Simulation summary

crystal, symmetry, system, theory, remark, result, experimental value
zinc-blende MgSe, F-43m, -, r2SCAN meta-GGA, -, density 3.26 g/cm³; energy above competing phases 5 meV/atom; cohesive energy 3.59 eV/atom, "MgSe (phase not stated): cohesive energy = 662 kJ/mol (heats of formation); MgSe (rock salt, Fm-3m): density = 4.2 g/cm³"
triclinic C₁₈H₅BO₂NSClF₁₀, P-1, -, "G0W0 from r²SCAN, before the exciton", -, "calculated band gap by G0W0, before the exciton 6.27 eV", -
tetragonal FeCu₂I₄, I-42m, -, HSE06 hybrid DFT, -, volume 33.0 Å³ per atom, -
fluorite-type BaF₂, -, -, r²SCAN+rVV10, -, formation energy -4.22 eV per atom, formation enthalpy = -1207.1 kJ/mol (298 K)
orthorhombic Ti₃ScN₄, Cmmm, -, PBEsol+DMFT at 600 K, -, "magnetic ions' share of the states at the poorer edge of the gap by DMFT, taken as 0 if there is no gap or a wide band sets it 0.00 %", -
monoclinic MnCuO₂, C2/m, -, r²SCAN+U, -, net magnetic moment 0.00 μB per atom, -
hexagonal SnCoHf, P-62m, -, r2SCAN meta-GGA, -, formation energy -0.38 eV per atom, -
Zn2Mn3O8, P63mc, -, HSE06 hybrid DFT, -, formation energy -1.63 eV per atom, -
Ba4Fe4O11, Amm2, -, HSE06 hybrid DFT, -, mean altermagnetic splitting in HSE06 0.032 eV, -
ScTi2N3, Immm, -, r2SCAN meta-GGA, -, formation energy -2.01 eV per atom, -
orthorhombic Sc₃Ge₂S, Immm, reaction: uptake_S, "the RPA on a reaction (on r²SCAN's orbitals, with some energies from r²SCAN)", from its rivals, energy given off on taking up solid S by the RPA 2.70 eV per S atom, -
tetragonal SnZrLi, P4/nmm, -, the relaxation of a second structure type (r²SCAN), -, calculated functional's gap in the half-Heusler form 0.00 eV, -
tetragonal Fe₈MnZn₃O₁₆, P-4m2, "double counting: following, bands: pbesol, kelvin: 600", PBEsol+DMFT at 600 K with no U on the anions, -, "magnetic ions' share of the states at the poorer edge of the gap by DMFT, taken as 0 if there is no gap or a wide band sets it 0.00 %", -
rhombohedral AlAsO₃, R-3, -, the RPA on formation and cohesion (on r²SCAN's orbitals), from grey As, formation energy by the RPA -2.39 eV per atom, -
cubic Al₂Pd, Fm-3m, -, r2SCAN meta-GGA, -, formation energy -0.63 eV per atom, -
V8Cr, I4/mmm, (310) surface, r2SCAN meta-GGA, -, surface energy 2.61 J/m², -
rhombohedral AgBa₂O₂Cl, R-3m, -, AFQMC on cohesion (with the RPA's size correction), -, cohesive energy by AFQMC 4.50 eV per atom; share of the cohesive energy that comes from correlation 38 %, -
trigonal Zn₅Te₄Se, P3m1, -, r²SCAN+rVV10, -, formation energy -0.57 eV per atom, -
tetragonal Ga₂Co₃, P4/mmm, -, r2SCAN meta-GGA, -, formation energy -0.13 eV per atom, -
monoclinic Bi₂ClF₅, P2₁/m, -, r²SCAN+rVV10, -, volume 15.5 Å³ per atom, -
tetragonal GaCo₄Fe₃, P4/mmm, -, r2SCAN meta-GGA, -, largest atomic moment 3.07 μB; magnetisation 1.90 T; size of the spin polarisation at Fermi level 80 %; lead of parallel spins over the best other order 241 meV per magnetic atom, -
Lu2Se2S, Fddd, -, r²SCAN+rVV10, -, time between a hot electron's emissions of polar phonons 10.1 fs; cooling rate of a hot electron by polar phonons 1.992 eV/ps; mass of a hot electron 0.398 mₑ; time between a hot hole's emissions of polar phonons 8.2 fs; cooling rate of a hot hole by polar phonons 2.460 eV/ps; mass of a hot hole 0.781 mₑ, -
C15 Ir₂Th, -, -, r2SCAN meta-GGA, -, volume 18.8 Å³ per atom, volume = 18.73 Å³/atom (diffraction)
rhombohedral IrAc₂Br, R-3m, -, r2SCAN meta-GGA, -, calculated band gap 0.00 eV, -
orthorhombic MoHfO₄(010) surface, Cmmm, -, r2SCAN meta-GGA, -, work function 4.39 eV, -
triclinic MgSiO₃, P-1, -, r2SCAN meta-GGA, -, density 3.20 g/cm³; energy above competing phases 107 meV/atom; cohesive energy 5.94 eV/atom, MgSiO3 (phase not stated): density = 3.192 g/cm³ (298 K)
orthorhombic LiGe₂N₃, Cmc2₁, -, r2SCAN meta-GGA, -, volume 11.1 Å³ per atom, -
popovite (Cu₅O₁₀As₂), -, temperature: 300, "Boltzmann equation in PET-OMat, on a structure that the potential relaxed and DFT didn't", without scattering by spins, lattice thermal conductivity along b at 300 K by the Boltzmann equation in a learned potential 2.60 W/(m K); lattice thermal conductivity along c at 300 K by the Boltzmann equation in a learned potential 2.40 W/(m K), -
orthorhombic Ag₃AsS₄, Pmn2₁, "gap: HSE06, wavelength: 589, thickness: 500", "r²SCAN+rVV10 with independent particles and HSE06's gap, where absorption reaches 1 per μm", "by direct transitions alone, 0.13 eV above the indirect gap", photon energy at which absorption reaches 1 per μm 1.85 eV, -
rhombohedral TiHfN₂, R-3m, -, r2SCAN meta-GGA, -, volume 10.6 Å³ per atom, -
C15 Laves phase Rh₂Ba, -, -, r2SCAN meta-GGA, -, density 9.39 g/cm³; cohesive energy 4.46 eV/atom; states at Fermi level 0.805 per eV per atom, -
trigonal BaSiTeO₆, P312, -, r²SCAN+rVV10, -, bulk modulus 120 GPa, -